First-principles data

Compound, Space group, Case, Functional, Remark, Result, lab value
La₂FeNiGa₄, "Amm2, no. 38", "biaxial ε_∥ = +3.6%, (001) plane", vdW-DF-C09, -, electronic density of states near the Fermi level (within about 0.2 eV) 0.775 states/eV per atom; DOS spin polarization near E_F -4.68 %; highest spin magnetic moment among all atomic sites 2.089 μ_B, -
inverse perovskite Sc₃AlN, -, -, r²SCAN, -, electronic density of states near the Fermi level (within about 0.2 eV) 0.460 states/eV per atom, -
GaH₂F, "P4/mmm, no. 123", -, SCAN, -, electronic density of states near the Fermi level (within about 0.2 eV) 0.051 states/eV per atom, -
GaAl2P2Sb, P3m1, -, MACE-MPA-0 (machine-learned potential), -, incompressibility 74 GPa, -
Ni₄AuCuSn₂, "Amm2, no. 38", +0.5% axial strain in the [100] direction, PBE, -, calculated band-gap energy 0.00 eV, -
InScO₃, "P6₃/mmc, no. 194", -, r²SCAN, -, calculated smallest direct gap 2.985 eV, -
TiAgCoAl, "P4mm, no. 99", -, MACE-MPA-0 (machine-learned potential), -, lowest ω_opt(Γ) (< 0 if imaginary) 95.27 cm-1, -
1T-tin diselenide, -, +0.5% axial strain in the [11̄00] direction, LDA, -, E(ε) − E(0) 0.189 meV per atom; stress along the uniaxial loading direction (positive for tension) 0.488 GPa, -
YAlO3, Imma, -, PBEsol, -, calculated density 5.395 g/cm3; ⟨d_NN⟩ 1.955 angstrom; lattice parameter a 5.195 angstrom; cell length b 7.412 angstrom; lattice parameter c 5.239 angstrom; mean bond length between the Y site and its 12 nearest neighbours 2.629 angstrom, "YAlO3 (perovskite, Pnma): density 5.37 g/cm³ (single crystal)"
InF3, R-3c, -, GW (G0W0 from PBE), -, calculated smallest direct gap 7.191 eV, band gap 8.2 eV
CoNiGe₂, "Pmc2₁, no. 26", same cell size and shape as PdNiGe₂, PBE, -, electronic density of states near the Fermi level (within about 0.2 eV) 0.430 states/eV per atom, -
SrCuTiO₄, "I4mm, no. 107", -, PBE, doubtful, electronic density of states near the Fermi level (within about 0.2 eV) 0.090 states/eV per atom, -
K₄Li₂AsP, "Amm2, no. 38", "biaxial ε_∥ = +1.5%, (001) plane", optB88-vdW, -, E(ε) − E(0) 1.568 meV per atom; average in-plane stress (tensile positive) 0.547 GPa, -
In2SeS, P-6m2, -, PBE+D3(BJ), -, elastic constant C13 12.84 GPa; elastic constant C33 37.55 GPa; elastic constant C44 9.16 GPa; isotropic Poisson ratio (VRH) 0.275, -
Ge₄SSe₂Te, "Pm, no. 6", "biaxial ε_∥ = +2%, (001) plane", rev-vdW-DF2, -, longest Ge bond length in the first coordination shell 2.826 angstrom; relative change in the (001) interplanar spacing -1.088 %, -
CoNi₂Si₆, "P3̄m1, no. 164", "biaxial ε_∥ = +1.5%, (0001) plane", revPBE, doubtful, E(ε) − E(0) 6.008 meV per atom, -
TiNbTa₂Si₈, "C222, no. 21", "biaxial ε_∥ = -1.2%, (010) plane", PBE, -, volume per atom 14.3 Å3/atom, -
CdZnSe₂, "R3m, no. 160", -, PBEsol, without LO-TO splitting, top zone-centre optical mode 211 cm-1, -
LaAlTa₂O₈, "C2, no. 5", "biaxial ε_∥ = -1%, (100) plane", PBE, -, electron effective mass m* 0.87 m_0, -
O3-NaCoO2, R-3m, -, PBE, -, E_form -1.30 eV/atom, -
B2 LuIr, -, "biaxial ε_∥ = +0.5%, (001) plane", PBEsol, -, volume per atom 18.3 Å3/atom, unstrained LuIr (Pm-3m): volume 18.46 Å³/atom (diffraction)
Zr₄C₃N, "R3̄m, no. 166", -, PET-OMAD-S (machine-learned potential), -, volume per atom 12.5 Å3/atom, -
rock-salt SnS, Fm-3m, -, PBE, -, modulus of rigidity (Hill average) 32.73 GPa; E_Hill 81.63 GPa; elastic constant C11 132.0 GPa; elastic constant C12 14.65 GPa; elastic constant C44 21.67 GPa; isotropic Poisson ratio (VRH) 0.247, "SnS (Pnma): shear modulus 14.5 GPa (ultrasonic pulse echo), Young's modulus 39.6 GPa (ultrasonic pulse echo), Poisson's ratio 0.37 (ultrasonic pulse echo)"
Hf₃SnO₈, "Amm2, no. 38", -, PBEsol, -, electron effective mass m* 0.52 m_0, -